Computed values

We ran MEAM (force field) on hcp Pb [P63/mmc] and found that its ΔE vs. FCC is 2.83 meV/atom. We ran DFT (PBE) on Ag3Cu3Sn2 [Pm] (-1% uniaxial strain along [001]) and found that its d_max from Ag to its first coordination shell is 3.125 Å and its mean transverse normal strain is 0.355 %. When CuPt-ordered Ga2PAs [R3m] is calculated with PET-OMat-S (machine-learned potential), the atomic volume is 22.3 Å³ per atom. When CGeSi [P3m1] is calculated with DFT (PBEsol), the enthalpy of formation is 0.32 eV atom⁻¹. When Mn3AlC (Pm-3m) is measured, the saturation moment per atom is 0.726 μB (powder, 77 K, Faraday balance). When Mn3AlC [Pm-3m] is calculated with DFT (PBE), the net magnetic moment μ is 0.78 μB/atom. Measurements on PVO4 (Cmcm) find an ordered moment of 0.8 μB (for V, at 2 K, by neutron diffraction, on a powder). When CrVO4-type PVO4 [Cmcm] (-2.25% biaxial strain in the (001) plane) is calculated with DFT (r2SCAN), the largest local spin magnetic moment μ_spin is 1.886 μ_B and the direction-averaged in-plane stress σ_ip (positive for tension) is -6.346 GPa. When cubic PbTiO3 [Pm-3m] is calculated with HSEsol, the calculated VBM–CBM gap is 2.70 eV. We ran DFT (PBE) on PtCoAl2 [P4/mmm] and found that its density of electronic states g(E) within roughly 0.2 eV on either side of the Fermi level is 0.343 states/eV per atom, its Fermi velocity averaged over the Fermi surface is 6.465 10⁵ m/s, its near-E_F spin polarization is 23.75 % and its largest local spin magnetic moment μ_spin is 0.784 μ_B. We ran PBE+U on HfTi3O8 [Cmmm] and found that its calculated E_g (direct) is 2.341 eV. We ran DFT-LDA on IrPt2NiSi2 [R-3m] (at 8 GPa) and found that its calculated VBM–CBM gap is 0.00 eV. We ran DFT (PBEsol) on Sc2GaAlO6 [P-6m2] (-3.6% isotropic strain within the (0001) plane) and found that its atomic volume is 10.2 Å³ per atom. When SrCaHf2O6 [Cmmm] is calculated with PBE+U (remark: doubtful), the harmonic average of the effective mass of holes over crystal directions is 1.348 m0. When HfZrO4 [Pc] (-1.5% isotropic strain within the (001) plane) is calculated with WC (remark: doubtful), the electron band mass is 1.93 m0. When Zr5Bi3As [P63/mcm] is calculated with WC, the density of electronic states g(E) within roughly 0.4 eV on either side of the Fermi level is 0.621 states/eV per atom. When Hf3Zr3SiC2N3 [Cm] (+1.6% isotropic strain within the (001) plane) is calculated with PET-OMat-S (machine-learned potential), the atomic volume is 13.7 Å³ per atom. Measurements on PtSi (Pnma) find a volume of 14.79 Å³/atom (diffraction). When PtSi [P213] is calculated with PET-OMat-S (machine-learned potential), the atomic volume is 15.4 Å³ per atom. When CaTiO3 [Amm2] is calculated with DFT (PBEsol), the electron band mass is 0.69 m0. In the lab, PtTe2 (P-3m1) shows a plasma energy of 3.43 eV (in the basal plane, at 10 K, from infrared reflectivity, on a single crystal). We ran PBE+D3(BJ) on 1T-PtTe2 (external pressure of 4.5 GPa) and found that its density of electronic states g(E) within roughly 0.2 eV on either side of the Fermi level is 0.414 states/eV per atom, its directionally averaged bare plasma frequency is 5.409 eV, its basal-plane Drude plasma energy ħω_p is 5.683 eV, its bare c-axis plasma frequency ω_p,c is 4.816 eV, its direction-averaged ρλ is 14.20 10⁻¹⁶ Ω m² and its in-plane ρλ product is 13.42 10⁻¹⁶ Ω m². When cubic perovskite SrTaO3 [Pm-3m] is calculated with DFT (r2SCAN), the enthalpy of formation is -3.15 eV atom⁻¹. When MnSbO3 [C2/c] (spin-polarized, FM) is calculated with DFT (r2SCAN), the net magnetic moment μ is 0.80 μB/atom. When HgGaSn2O6 [R3] is calculated with SevenNet-0 (machine-learned potential), the atomic volume is 12.7 Å³ per atom. When MnFeAl2Sn2 [P-4m2] (-2.4% biaxial strain in the (001) plane) is calculated with AM05, the density of electronic states g(E) within roughly 0.2 eV on either side of the Fermi level is 0.736 states/eV per atom, the near-E_F spin polarization is -53.60 %, the largest local spin magnetic moment μ_spin is 1.956 μ_B, the E_strain is 13.64 meV/atom and the direction-averaged in-plane stress σ_ip (positive for tension) is -5.822 GPa. We ran DFT (PBEsol) on stannite Cu2CdSiTe4 [I-42m] and found that its atomic volume is 27.2 Å³ per atom. We ran Stillinger-Weber (force field) on ZnCd2Hg3S3Te3 [Cm] (+0.5% isotropic strain within the (001) plane) and found that its E_strain is 0.472 meV/atom and its direction-averaged in-plane stress σ_ip (positive for tension) is 0.534 GPa. When an isolated sheet of Cd2ZnCl6 (+2.4% in-plane biaxial strain) is calculated with hybrid DFT (HSE06), the calculated E_g (direct) is 5.754 eV. We ran MACE-MPA-0 (machine-learned potential) on VNbO4 [Cmmm] (+2.4% uniaxial strain along [100], other dimensions held) and found that its E_strain is 8.100 meV/atom and its uniaxial stress σ (positive in tension) is 9.115 GPa. When an isolated sheet of MgCdCl4 (ΔL/L_0 = +2% along the in-plane direction orthogonal to a shortest lattice vector, other dimensions clamped) is calculated with PBE+D3(BJ), the IP is 7.98 eV. When AuCuSb2 [P-3m1] is calculated with revPBE+D3(BJ), the density of electronic states g(E) within roughly 0.2 eV on either side of the Fermi level is 0.417 states/eV per atom and the Fermi velocity averaged over the Fermi surface is 8.133 10⁵ m/s. When VOCl [Pmmn] (+2.25% biaxial strain parallel to (001), zero out-of-plane strain) is calculated with r²SCAN+D3(BJ), the mean nearest-neighbour distance is 2.116 Å, the minimum first-shell coordination distance d_min of V is 1.983 Å and the d_max from V to its first coordination shell is 2.384 Å. When fcc Ti is calculated with DFT (PBE), the elastic tensor component C44 is 57.69 GPa. We ran DFT-LDA on InAl2BAs4 [P3m1] and found that its density of electronic states g(E) within roughly 0.2 eV on either side of the Fermi level is 0.040 states/eV per atom. We ran PBE+D3(BJ) on ScSbSe2Te [P2/m] and found that its ⟨d_NN⟩ (Sc site, 6-fold coordination) is 2.831 Å.